We ran optB88-vdW on Ca4AlGa3Si4H4 (space group P3m1) (remark: doubtful: it includes the strain energy of another functional's geometry) and found that its ΔH_f is -0.47 eV atom⁻¹.
When MgB2Br8 (space group P-3m1) is calculated with PBEsol+D3, the ΔH_f is -0.90 eV atom⁻¹.
When Sn2GeC (space group P-4m2) is calculated with PBEsol, the ΔH_f is 0.63 eV atom⁻¹.
When Mn3SnP (space group R-3m) is calculated with r2SCAN (remark: doubtful: it includes the strain energy of another functional's geometry), the ΔH_f is -0.10 eV atom⁻¹.
We ran r2SCAN on CuAlO2 (space group P3m1) and found that its ΔH_f is -1.85 eV atom⁻¹.
We ran PBEsol on BaPtAl (space group P-6m2) and found that its ΔH_f is -0.67 eV atom⁻¹.
When Mg3InGaO6 (space group R3m) is calculated with PBE (remark: doubtful: it includes the strain energy of another functional's geometry), the ΔH_f is -2.31 eV atom⁻¹.
When Hf2SSeTe2 (space group P3m1) (P3m1 chemical order, 10% hetero-pairs) is calculated with PBE+D3(BJ), the ΔH_f is -1.15 eV atom⁻¹.
When Hf3P2S3 (space group P-62m) is calculated with MS2 (remark: doubtful: it includes the strain energy of another functional's geometry), the ΔH_f is -1.18 eV atom⁻¹.
When HfW2Mo3C6 (space group P3m1) is calculated with PBEsol, the ΔH_f is -0.22 eV atom⁻¹.
We ran PBE+D3(BJ) on In2SeS (space group P-6m2) and found that its ΔH_f is -0.53 eV atom⁻¹.
When Cs3MgCl5 (space group I4/mcm) is calculated with PBE, the ΔH_f is -2.00 eV atom⁻¹.
We ran SevenNet-l3i5+D3(BJ) (machine-learned potential) on InAlO3 (space group R32) and found that its ΔH_f is -2.29 eV atom⁻¹.
When BiSbSe2Te (space group R3m) is calculated with PBE+D3(BJ), the ΔH_f is -0.25 eV atom⁻¹.
When IrMn (space group Pm-3m) is calculated with PBEsol (remark: doubtful), the ΔH_f is 0.00 eV atom⁻¹.
We ran MACE-MPA-0 (machine-learned potential) on Sc2InP3 (space group P-6m2) and found that its ΔH_f is -0.85 eV atom⁻¹.
When W3Ta4 (space group R-3m) is calculated with r2SCAN, the ΔH_f is 0.33 eV atom⁻¹.
When SrCa2MgPb2 (space group Pmn21) is calculated with vdW-DF-cx (remark: doubtful: it includes the strain energy of another functional's geometry), the ΔH_f is -0.44 eV atom⁻¹.
When In4PAsSb2 (space group I-4) is calculated with PET-OMat-S (machine-learned potential), the ΔH_f is -0.16 eV atom⁻¹.
When SiO2 (space group P6322) is calculated with PBE, the ΔH_f is -2.78 eV atom⁻¹. When SiO2 (alpha quartz, P3121) is measured, the formation enthalpy is -910.94 kJ/mol.
We ran PET-OMat-S (machine-learned potential) on SnCd2Se2Te (space group P3m1) (remark: doubtful: it includes the strain energy of another functional's geometry) and found that its ΔH_f is -0.39 eV atom⁻¹.
We ran rSCAN on WNbSb2 (space group P-6m2) and found that its ΔH_f is 0.24 eV atom⁻¹.
When AuTlGe (space group P63mc) is calculated with r2SCAN (remark: doubtful: it includes the strain energy of another functional's geometry), the ΔH_f is 0.17 eV atom⁻¹.
When YCoAgB2 (space group I-4m2) is calculated with PBEsol, the ΔH_f is -0.13 eV atom⁻¹.
When Pb3ZrTi2O9 (space group P4/mmm) is calculated with PBEsol (remark: doubtful: it includes the strain energy of another functional's geometry), the ΔH_f is -2.37 eV atom⁻¹.
We ran LDA+SOC on NaInCl4 (space group P3m1) and found that its ΔH_f is -1.22 eV atom⁻¹.
When TaW2MoS8 (space group Pmm2) is calculated with rVV10 (remark: doubtful: it includes the strain energy of another functional's geometry), the ΔH_f is -0.96 eV atom⁻¹.
When AgBiOCl2 (space group Cmcm) is calculated with rev-vdW-DF2, the ΔH_f is -0.92 eV atom⁻¹.
We ran PBEsol on AgZn (space group R-3m) and found that its ΔH_f is -0.04 eV atom⁻¹. Experimentally, AgZn (Pm-3m) has a formation enthalpy of -13 kJ/mol.
When GaAlNSb (space group Pmc21) is calculated with r2SCAN (remark: doubtful: it includes the strain energy of another functional's geometry), the ΔH_f is -0.27 eV atom⁻¹.
When HfTi3NbN5 (space group R3m) is calculated with r2SCAN (remark: doubtful: it includes the strain energy of another functional's geometry), the ΔH_f is -1.81 eV atom⁻¹.
When PbGeSiO6 (space group P2) is calculated with PBE, the ΔH_f is -1.59 eV atom⁻¹.